Computed values

In3GaPSb3 (R3m) / PBEsol / volume: 31 Å3/atom
ZnHOF (#160), starting from the monoclinic Cm structure / HSE06 (remark: doubtful: it includes the strain energy of another functional's geometry) / energy relative to the R3m phase: -0.01 meV/atom
Cu2ZnSiSe2Te2 (#42), +2% strain applied along the [001] axis / PBEsol / volume: 23 Å3/atom
2H-VSe2 / SCAN / max. atomic spin moment ms: 1.148 μB
LiInCu4 (#216) / HSE06 / density of states within about 0.2 eV of the Fermi energy: 0.349 states/eV per atom
Ba2Al3Ge (P-6m2) / PBEsol / ρ0λ within the basal plane: 16.06 10⁻¹⁶ Ω m² / ρ0 × λ (∥ c): 119.9 10⁻¹⁶ Ω m² / Voigt-Reuss-Hill Poisson ratio ν_VRH: 0.233 / polycrystalline longitudinal sound velocity: 4.383 km/s / polycrystalline transverse sound velocity: 2.585 km/s / Debye temperature from elastic constants: 277.7 K
Ta4W5 (P-3m1) / rSCAN (remark: doubtful: it includes the strain energy of another functional's geometry) / formation energy per atom: -0.1 eV/atom
CsRb2KS2 (#115) / PBEsol / me*: 0.34 m0
MgHg2Te3 (#44), pressure: 4 GPa / r²SCAN / volume: 32 Å3/atom
Ag2CdSnS2Se2 (Fmm2) / PET-OMat-S (machine-learned potential) (remark: without LO-TO splitting) / highest phonon wavenumber at q = 0 (without LO–TO splitting): 291 cm-1
ScTiAl6 (#225) / r²SCAN / density of states within about 0.4 eV of the Fermi energy: 0.393 states/eV per atom / GH: 78.29 GPa / polycrystalline Young's modulus (Hill): 188.0 GPa / highest Γ-point phonon frequency of the simulation cell: 376.1 cm-1 / TiAl3–ScAl3 mixing energy (Pm-3m endmembers as reference): 8.373 meV/atom / Voigt-Reuss-Hill Poisson ratio ν_VRH: 0.201
galena (PbS) (Fm-3m), -1% biaxial strain in the (111) plane / PET-OMAD-S (machine-learned potential) (remark: without LO-TO splitting) / highest phonon wavenumber at q = 0 (without LO–TO splitting): 79 cm-1; vs measured: unstrained PbS (Fm-3m): highest zone-centre phonon = 65.04 cm⁻¹ (300 K, zone-centre TO phonon)